Within DFT-PBEsol, Sb (I41/amd) is found to have a mass per unit volume of 7.170 g/cm3, a mean nearest-neighbor separation of 3.102 Å, an a-axis length of 6.004 Å, a lattice parameter c of 3.129 Å and an average distance from the Sb site to its 8 nearest neighbors of 3.286 Å. In experiments on Sb (hex, R-3m), the density is 6.697 g/cm³.

Within DFT-PBE, In5NP2As2 (R3m) is found to have a mass per unit volume of 5.210 g/cm3, a mean nearest-neighbor separation of 2.486 Å, an a-axis length of 4.157 Å, a lattice parameter c of 51.09 Å and an avg. 1NN shell distance (In site) of 2.542 Å.

K2FCl (P4/mmm) was studied in DFT-PBEsol, where its mass per unit volume equals 2.150 g/cm3, its mean nearest-neighbor separation equals 2.947 Å, its a-axis length equals 4.168 Å, its lattice parameter c equals 5.896 Å and its average distance from the K site to its 6 nearest neighbors equals 2.948 Å.

SnO2 (Fd-3m) was studied in DFT-PBEsol, where its mass per unit volume equals 5.585 g/cm3, its mean nearest-neighbor separation equals 2.108 Å, its a-axis length equals 8.950 Å and its average distance from the O site to its 3 nearest neighbors equals 2.108 Å. Experimentally, SnO2 (cassiterite, P42/mnm) has a density of 7 g/cm³ (synthetic).

Within DFT-PBEsol, Ti2TaRu3 (P4/mmm) is found to have a mass per unit volume of 11.02 g/cm3, a mean nearest-neighbor separation of 2.654 Å, an a-axis length of 3.071 Å, a lattice parameter c of 9.262 Å and an average distance from the Ta site to its 14 nearest neighbors of 2.868 Å.

Sc5AlN6 (C2/m) was studied in DFT-PBEsol, where its mass per unit volume equals 4.340 g/cm3, its mean nearest-neighbor separation equals 2.181 Å, its a-axis length equals 16.16 Å, its unit-cell parameter b equals 3.116 Å, its lattice parameter c equals 5.407 Å and its β (conventional cell) equals 109.2 deg.

Within DFT-PBE, HfTi4Nb2N7 (R3m) is found to have a mass per unit volume of 7.556 g/cm3, a mean nearest-neighbor separation of 2.156 Å, an a-axis length of 3.070 Å, a lattice parameter c of 52.82 Å and an average distance from the Nb site to its 6 nearest neighbors of 2.211 Å.

fct PtCo was studied in DFT-PBEsol (remark: not the ground state), where its mass per unit volume equals 16.48 g/cm3, its mean nearest-neighbor separation equals 2.611 Å, its a-axis length equals 2.656 Å, its lattice parameter c equals 3.627 Å and its average distance from the Co site to its 12 nearest neighbors equals 2.626 Å. In experiments on it, a = 2.691, c = 3.684 Å (diffraction). In experiments on PtCo (phase not stated), the density is 15.7 g/cm³ (X-ray density).